zinc blende AlP by PBE → Poisson's ratio (Voigt–Reuss–Hill average) 0.262, longitudinal acoustic velocity (polycrystalline average) 7.945 km s⁻¹, isotropic aggregate VS 4.512 km s⁻¹, Debye temperature from elastic wave velocities 542.0 K; vs measured: Debye temperature = 687 K (300 K)
cubic Ta [Im-3m] by r²SCAN → Poisson's ratio (Voigt–Reuss–Hill average) 0.347, longitudinal acoustic velocity (polycrystalline average) 4.213 km s⁻¹, isotropic aggregate VS 2.041 km s⁻¹, Debye temperature from elastic wave velocities 260.4 K; vs measured: Poisson's ratio = 0.342 (bcc, 298 K), longitudinal speed of sound = 4100 m/s, or 4.1 km/s (bcc), transverse speed of sound = 2036 m/s (293 K), Debye temperature = 245 K (bcc, 298 K)
cubic barium strontium hafnium oxide (BaSrHf2O6) [Fm-3m] by MACE-MPA-0 (machine-learned potential) → Poisson's ratio (Voigt–Reuss–Hill average) 0.247, longitudinal acoustic velocity (polycrystalline average) 6.158 km s⁻¹, isotropic aggregate VS 3.569 km s⁻¹, Debye temperature from elastic wave velocities 483.2 K
Sr7Ca [Fm-3m] by PBE → Poisson's ratio (Voigt–Reuss–Hill average) 0.291, longitudinal acoustic velocity (polycrystalline average) 2.854 km s⁻¹, isotropic aggregate VS 1.550 km s⁻¹, Debye temperature from elastic wave velocities 137.0 K, highest zone-center phonon frequency of the computed cell 131.5 cm^-1
antiperovskite Ca3NBi [Pm-3m] by r2SCAN+rVV10 → Poisson's ratio (Voigt–Reuss–Hill average) 0.162, longitudinal acoustic velocity (polycrystalline average) 5.233 km s⁻¹, isotropic aggregate VS 3.324 km s⁻¹, Debye temperature from elastic wave velocities 381.0 K
body-centered cubic Na by r²SCAN → Poisson's ratio (Voigt–Reuss–Hill average) 0.334; vs measured: Poisson's ratio = 0.342 (bcc)
half-Heusler LiZnSb by PBEsol → Poisson's ratio (Voigt–Reuss–Hill average) 0.246, longitudinal acoustic velocity (polycrystalline average) 4.093 km s⁻¹, isotropic aggregate VS 2.376 km s⁻¹, Debye temperature from elastic wave velocities 285.1 K
cubic ruthenium cobalt zinc germanide (RuCoZnGe) [F-43m] by PBEsol → Poisson's ratio (Voigt–Reuss–Hill average) 0.328, longitudinal acoustic velocity (polycrystalline average) 5.745 km s⁻¹, isotropic aggregate VS 2.904 km s⁻¹, Debye temperature from elastic wave velocities 419.4 K
SnPb3SeS3 [Pm-3m] by PET-MAD-S 1.6 (machine-learned potential) → Poisson's ratio (Voigt–Reuss–Hill average) 0.289, longitudinal acoustic velocity (polycrystalline average) 3.571 km s⁻¹, isotropic aggregate VS 1.944 km s⁻¹, Debye temperature from elastic wave velocities 215.2 K
CsCl-type YIn by rVV10 → Poisson's ratio (Voigt–Reuss–Hill average) 0.333
cubic antiperovskite Ca3NP by PBEsol → Poisson's ratio (Voigt–Reuss–Hill average) 0.173, longitudinal acoustic velocity (polycrystalline average) 7.307 km s⁻¹, isotropic aggregate VS 4.593 km s⁻¹, Debye temperature from elastic wave velocities 550.9 K
cubic Ca2HfGeO6 [Fm-3m] by PBEsol → Poisson's ratio (Voigt–Reuss–Hill average) 0.301, longitudinal acoustic velocity (polycrystalline average) 7.105 km s⁻¹, isotropic aggregate VS 3.791 km s⁻¹, Debye temperature from elastic wave velocities 554.2 K
cubic ordered AlAs0.25Sb0.75 [P-43m] by PET-OMat-S (machine-learned potential) → Poisson's ratio (Voigt–Reuss–Hill average) 0.255, empirically estimated Vickers hardness 4.581 GPa, longitudinal acoustic velocity (polycrystalline average) 4.804 km s⁻¹, isotropic aggregate VS 2.755 km s⁻¹, Debye temperature from elastic wave velocities 298.4 K
β-CoAl by LDA → Poisson's ratio (Voigt–Reuss–Hill average) 0.241, longitudinal acoustic velocity (polycrystalline average) 7.605 km s⁻¹, isotropic aggregate VS 4.441 km s⁻¹, Debye temperature from elastic wave velocities 662.7 K; vs measured: Debye temperature = 630 K (calorimetric, adiabatic low-temperature calorimetry)
orthorhombic Ru2CoNi intermetallic [Pmmm] by PBEsol → Poisson's ratio (Voigt–Reuss–Hill average) 0.277, longitudinal acoustic velocity (polycrystalline average) 6.641 km s⁻¹, isotropic aggregate VS 3.688 km s⁻¹, Debye temperature from elastic wave velocities 536.1 K
rock-salt ScN [Fm-3m] by PBEsol → Poisson's ratio (Voigt–Reuss–Hill average) 0.191, longitudinal acoustic velocity (polycrystalline average) 9.982 km s⁻¹, isotropic aggregate VS 6.167 km s⁻¹, Debye temperature from elastic wave velocities 905.7 K; vs measured: Debye temperature = 721 K